Simulation summary

| compound | space group | case | expt. | method | remark | result |
|---|---|---|---|---|---|---|
| ScAu2 | Fd-3m, no. 227 | - | - | PBEsol | - | density ρ 12.85 g cm⁻³; mean nearest-neighbour distance 2.873 Å; cell length a 7.684 Å; average Au-site bond length (6 nearest neighbors) 2.717 Å |
| VNbO4 | Imm2, no. 44 | - | - | revPBE | - | calculated band gap 0.00 eV |
| Ta5W3C8 | R-3m, no. 166 | - | - | r2SCAN | - | average volume per atom 10.8 A^3/atom |
| W3TaSi5 | Cm, no. 8 | - | - | r2SCAN | - | average volume per atom 14.5 A^3/atom |
| zincblende SnS | - | - | SnS (Pnma): formation enthalpy = -100 kJ/mol (298 K) | RPBE | - | formation enthalpy -0.21 eV atom⁻¹ |
| CrVS4 | P-6m2, no. 187 | - | - | LDA | - | electronic density of states near the Fermi level (within about 0.2 eV) 0.494 states/eV per atom; largest local spin magnetic moment μ_spin 0.000 Bohr magnetons |
| YLuTa2O8 | C2 | - | - | MACE-MPA-0 (machine-learned potential) | - | bulk elastic modulus 158 GPa |
| In2SeS | P-6m2 | - | - | PBE+D3(BJ) | - | average electron effective mass 0.09 m₀ |
| spinel Sn3N4 | - | - | band gap = 1.55 eV (γ, spinel) | GLLB-SC | - | calculated band gap 1.42 eV |
| Zr2Ga3Al3 | P-4m2, no. 115 | - | - | LDA | - | average volume per atom 16.3 A^3/atom |
| Ru2CoPtSi8 | R3m | - | - | PET-OMat-S (machine-learned potential) | - | minimum optical phonon frequency ω_min at the Γ point (imaginary modes negative) 54.26 1/cm |
| WMoO6 | - | sheet, biaxial strain ε_∥ = -1.5% | - | PBE | - | mean nearest-neighbour distance 1.794 Å; thickness between the outermost atoms 6.615 Å; shortest W–neighbor distance in the first coordination shell 1.691 Å; longest W–X distance (X = first-shell neighbor) 1.924 Å |
| CrPS4 | C2/m | -0.75% biaxial strain in the (001) plane | CrPS4 (C2/m): a = 10.857, b = 7.248, c = 6.142 Å (powder X-ray diffraction, on the paper's own axes); unstrained CrPS4 (C2): density = 2.88 g/cm³ (directly measured density) | rev-vdW-DF2 | - | cell length a 10.81 Å; lattice parameter b 7.167 Å; c-axis length 6.111 Å; density ρ 2.966 g cm⁻³; mean nearest-neighbour distance 2.113 Å; shortest Cr–neighbor distance in the first coordination shell 2.376 Å |
| Sb4SeS | P-3m1, no. 164 | - | - | r2SCAN+D3(BJ) | doubtful | electronic density of states near the Fermi level (within about 0.4 eV) 0.411 states/eV per atom |
| GeSi5 | P3m1, no. 156 | pressure: 1 GPa | - | PET-MAD-S 1.6 (machine-learned potential) | - | minimum optical phonon frequency ω_min at the Γ point (imaginary modes negative) 57.92 1/cm |
| Na4SSe | P4/mmm | +1% biaxial strain in the (001) plane | - | PBE0@PBE | - | calculated band gap 3.85 eV |
| Pb5STe4 | I4/mmm, no. 139 | pressure: 1 GPa | - | PBE | - | average volume per atom 33.1 A^3/atom |
| AlB6N4Sb3 | Cm, no. 8 | - | - | AM05 | - | formation enthalpy -0.45 eV atom⁻¹ |
| WSSe | - | sheet, biaxial strain ε_∥ = +1.2% | - | HSE06@PBE | - | calculated band gap 2.18 eV |
| orthorhombic MgGeN2 | - | under biaxial strain of -0.75% in the (001) plane | - | PET-OMAD-S (machine-learned potential) | - | elastic strain energy 1.353 meV/atom; mean biaxial stress (tension positive) -2.484 GPa |
| MgSb2O5 | Cmcm, no. 63 | - | - | PBE | - | electronic density of states near the Fermi level (within about 0.4 eV) 0.209 states/eV per atom |
| Hg2SeTe | P3m1, no. 156 | - | - | PBE+D3(BJ) | - | average volume per atom 32.6 A^3/atom |
| Ru3RhN | Pm-3m | - | - | LDA | - | polycrystalline shear modulus in the Voigt-Reuss-Hill approximation 165.2 GPa; VRH Young's modulus 426.2 GPa; elastic stiffness c11 630.7 GPa; elastic stiffness c12 191.5 GPa; elastic stiffness c44 136.4 GPa; isotropic Poisson ratio (VRH) 0.290 |
| FeZnPBr | Pm, no. 6 | +1.6% (100) biaxial strain, out-of-plane dimension fixed | - | PBE | - | electronic density of states near the Fermi level (within about 0.2 eV) 0.646 states/eV per atom; largest local spin magnetic moment μ_spin 2.759 Bohr magnetons; elastic strain energy 3.119 meV/atom; mean biaxial stress (tension positive) 1.768 GPa |
| Li2BrCl | Imma, no. 74 | - | - | r2SCAN | - | average volume per atom 18.4 A^3/atom |
| Au2CuSn3 | P-3m1, no. 164 | - | - | PBE | - | average volume per atom 22.3 A^3/atom |
| Cd4Mg2S5Te | P3m1, no. 156 | - | - | PET-MAD-S 1.6+D3(BJ) (machine-learned potential) | - | minimum optical phonon frequency ω_min at the Γ point (imaginary modes negative) 25.89 1/cm |
| MnFe2Ni3 | P4/mmm, no. 123 | under biaxial strain of -1.6% in the (001) plane | - | PET-OMat-S (machine-learned potential) | - | average volume per atom 11.1 A^3/atom |
| Y2SiGeO7 | Cm, no. 8 | [010] axis strained uniaxially by -2% | - | r2SCAN | - | average volume per atom 13.5 A^3/atom |
| Cs2LiGaH4F2 | C2/m | - | - | GLLB-SC | - | reciprocal of the direction-averaged inverse hole effective mass 1.367 m₀ |
| ScNbO4 | P-4m2, no. 115 | - | ScNbO4 (monoclinic wolframite-type, P2/c): band gap = 4.8 eV (powder, UV-vis diffuse reflectance) | HSE06 | - | calculated lowest direct band-gap energy E_dir 3.458 eV |
| Ba2PSbTe6 | Fm-3m, no. 225 | - | - | LDA | - | average volume per atom 33.2 A^3/atom |